NdMn4Cu3O12 (Im-3) | PBE+U | volume 10.4 Å³ per atom
Co7Ge2Si2 (P3m1), ε_biax = +2% in the (10-10) plane | PET-OMat-S (machine-learned potential) | volume 12.2 Å³ per atom
InAl2PAs2 (I-4m2), under 2 GPa | DFT-PBEsol | lowest optical phonon at the zone centre (negative if imaginary) 58.82 cm⁻¹
orthorhombic MgGeN2 (Pna21), +1.5% uniaxial strain along [001], other dimensions held | HSE06@PBE | calculated smallest direct gap 4.022 eV [experimental value: MgGeN2 (Pna21): band gap = 4.28 eV (film, optical transmittance)]
ordered VTe1.5S0.5, 2D sheet | DFT (LDA) (remark: doubtful) | work function 5.04 eV
ordered Ge0.25Si0.75O2 (P321), 12% unlike-species pairs, P321 ordering | MACE-MPA-0+D3(BJ) (machine-learned potential) | volume 16.3 Å³ per atom
MoSTe (R3m), ε_biax = -3% in the (0001) plane | DFT (LDA) | energy relative to the unstrained cell 27.37 meV/atom | mean in-plane stress, positive in tension -7.470 GPa
Al3As2Sb (I-4m2), -0.75% uniaxial strain along [001] | DFT (r2SCAN) | mean electron effective mass 0.35 electron masses
HfVS4, 2D sheet, uniaxially strained in-plane by +1.6%, normal to a shortest lattice vector | DFT-PBEsol | density of states within about 0.2 eV of the Fermi level 0.456 states/eV per atom | spin polarisation near the Fermi level 81.87 % | largest spin moment on one atom 0.987 μB | energy relative to the unstrained cell 1.771 meV/atom | uniaxial stress, positive in tension 1.165 N/m
wurtzite SiGe (P63mc) | DFT-PBE | elastic constant C33 179.0 GPa | elastic constant C44 44.38 GPa | Poisson's ratio (Hill average) 0.200 | Vickers hardness (empirical estimate) 8.399 GPa | longitudinal speed of sound in a polycrystal 6.238 km/s | transverse speed of sound in a polycrystal 3.819 km/s
ScGa2AlO6 (Cm), under 3 GPa | GLLB-SC | mean electron effective mass 0.39 electron masses
Ti4Cu5Ni (P4/mmm) | DFT-PBE | density 6.743 g/cm³ | mean distance to the nearest neighbour 2.608 Å | lattice constant a 3.108 Å | lattice constant c 14.48 Å | mean distance from the Cu site to its first shell of neighbours 2.779 Å
ordered Sn0.75Ge0.25O2 (Immm), ε_biax = +1% in the (100) plane | SevenNet-l3i5+D3(BJ) (machine-learned potential) | energy relative to the unstrained cell 2.037 meV/atom | mean in-plane stress, positive in tension 2.735 GPa
In4Te3S (Cmmm) | DFT-PBE (remark: doubtful: the gap is so narrow that the bands may be crossed or inverted) | calculated smallest direct gap 0.131 eV
AlPO4 (P63mc), (0001) in-plane biaxial strain of +2.4%, no out-of-plane cell relaxation | DFT-PBE (remark: doubtful) | hole mass (harmonic mean over directions) 1.855 m_e | energy relative to the unstrained cell 16.31 meV/atom
ordered Sc0.8Al0.2N (R-3m), ε_biax = +3% in the (0001) plane | DFT (LDA) | calculated band gap 0.00 eV
GeSiCSn (Pmn21), uniaxial strain ∥ [100]: +3% | DFT-PBEsol | volume 17.0 Å³ per atom
chalcopyrite CdGeAs2, ε_biax = +0.75% in the (001) plane | DFT-PBEsol | volume 25.1 Å³ per atom
AlB3N2P2 (P3m1), +2.4% biaxial strain in the (0001) plane | DFT (r2SCAN) | density of states within about 0.2 eV of the Fermi level 0.173 states/eV per atom
VAl2Ge (P4/mmm) | DFT (r2SCAN) | density of states within about 0.2 eV of the Fermi level 0.511 states/eV per atom | mean Fermi velocity 4.702 10⁵ m/s | spin polarisation near the Fermi level -3.14 % | largest spin moment on one atom 1.493 μB
Li2PbSn (P4/mmm) | vdW-DF-cx | volume 21.4 Å³ per atom
Ti4C3N (R-3m), ε_biax = -2.25% in the (0001) plane | DFT-PBE | lattice constant a 2.983 Å | lattice constant c 30.21 Å | density 5.169 g/cm³ | mean distance to the nearest neighbour 2.118 Å | shortest distance from N to its first shell of neighbours 2.145 Å | longest distance from N to its first shell of neighbours 2.145 Å
Sn4SeTe3 (P4/mmm) | DFT-PBEsol | volume 29.8 Å³ per atom
MgGeSb2 (Pna21) | PBE0@PBE | calculated smallest direct gap 1.608 eV